First-principles data

Crystal  Symmetry  Case  experiment  Method  Remark  Cell volume per atom [Å3/atom]
ordered Mg₀.₅Zn₀.₅O  Pmma, orthorhombic  under biaxial strain of -2% in the (100) plane  -  MACE-MPA-0+D3(BJ) (machine-learned potential)  -  11.1
Al5 C3 N1  P6₃/mmc, hexagonal  -  Al5 C3 N1 (P63mc): volume = 11.22 Å³/atom (diffraction)  GGA-PBEsol  -  11.1
Ge1 Mg2 O6 Sn1  R3, rhombohedral  at 8 GPa  -  rigid-ion Morse (force field)  -  10.2
As1 Br2 K1 Sn2  P6̄m2, hexagonal  -  -  GGA-PBE  -  32.3
Sn4SSe3  Pmmm  -  -  GGA-PBEsol  -  25.7
Al1 Au1 Cl1 Sb1  R3m, rhombohedral  at 1.5 GPa  -  SevenNet-l3i5 (machine-learned potential)  -  23.3
CaZn3O4  Amm2  +1% biaxial strain in the (010) plane  -  MACE-MPA-0+D3(BJ) (machine-learned potential)  -  14.0
beta-dilithium sulfate  -  -  volume = 11.70 Å³/atom (diffraction)  r²SCAN  -  11.7
K2Li2AsBr  R3m  at 0.5 GPa  -  PET-OMAD-S+D3(BJ) (machine-learned potential)  -  29.5
H2 O3 Se1  P1, triclinic  -  -  PBEsol+D3(BJ)  -  9.9
Al1 Sn1 Zn6  R3̄m, rhombohedral  -  -  PET-OMAD-S (machine-learned potential)  -  16.9
Rh2Co3Cu3Al8  Pmm2  -  -  GGA-PBEsol  -  12.3
simple cubic Se  Pm-3m  at 4.5 GPa  Se (P21/c) at ambient pressure: volume = 28.47 Å³/atom (173 K, diffraction)  SevenNet-0 (machine-learned potential)  -  21.5
Cd3 S2 Se1  P3m1, trigonal  under biaxial strain of -1% in the (0001) plane  -  Stillinger-Weber (force field)  -  25.4
2H-tungsten(IV) selenide  P6₃/mmc, hexagonal  under biaxial strain of +2% in the (0001) plane  unstrained WSe2 (P63/mmc): volume = 20.26 Å³/atom (diffraction)  GFN1-xTB (tight binding)  -  19.5
Fe3Ga3N4Cl4  Imm2  -  -  MACE-MPA-0 (machine-learned potential)  -  15.2
Mo3 S8 V1  Imm2, orthorhombic  +1% uniaxial strain parallel to [001]  -  DFT-LDA  -  16.7
ordered Ta₀.₈Nb₀.₂N  Amm2, orthorhombic  under biaxial strain of -3% in the (001) plane  -  CHGNet 0.3.0 (machine-learned potential)  -  10.8
Ag2 Au1 I3  Cmcm, orthorhombic  -  -  SevenNet-0 (machine-learned potential)  doubtful: it relaxed to a cell whose proportions differ from the given one's by over 8%  31.3
PbSiO4  I-4m2  -  -  GGA-PBEsol  -  12.2
Bi3 Sb1 Se1 Te5  Cm, monoclinic  -  -  GGA-PBE  -  35.3
Ti₃C₂Ge MAX phase  -  -  -  DFT-LDA  -  11.7
ordered Cd₀.₅Hg₀.₅S  P4̄m2, tetragonal  -  -  GGA-PBEsol  -  25.1
C1 Mo1 N1 Zr1  P3̄m1, trigonal  under biaxial strain of -3% in the (0001) plane  -  PET-MAD-S 1.6 (machine-learned potential)  -  11.3